TaCl3 (space group C2/m) by HSEsol → E_form -1.4 eV/atom [lab value: TaCl3 (phase not stated): formation enthalpy = -1.507 eV/atom (298 K)]
2H-WSe₂ by HSEsol → E_form -0.7 eV/atom [lab value: formation enthalpy = -185.5 kJ/mol (powder, 298.15 K, fluorine combustion calorimetry)]
CuSe3Br (space group Pmna) by PBEsol → E_form -0.1 eV/atom
CaIrO₃ (space group Cmcm, No. 63) by HSEsol → E_form -1.8 eV/atom
YAg₂ (space group I4/mmm, No. 139) by r2SCAN → E_form -0.3 eV/atom [lab value: formation enthalpy = -79.8 kJ/mol, or -0.2757 eV/atom (high-temperature direct synthesis calorimetry)]
YCo3B2 (space group P6/mmm) by vdW-DF-cx → E_form -0.6 eV/atom
orthorhombic ZnSiN2 (space group Pna21) by HSE06+D3 → E_form -1.0 eV/atom
NbS₂Cl₂ (space group C2/m, No. 12) by SCAN → E_form -1.2 eV/atom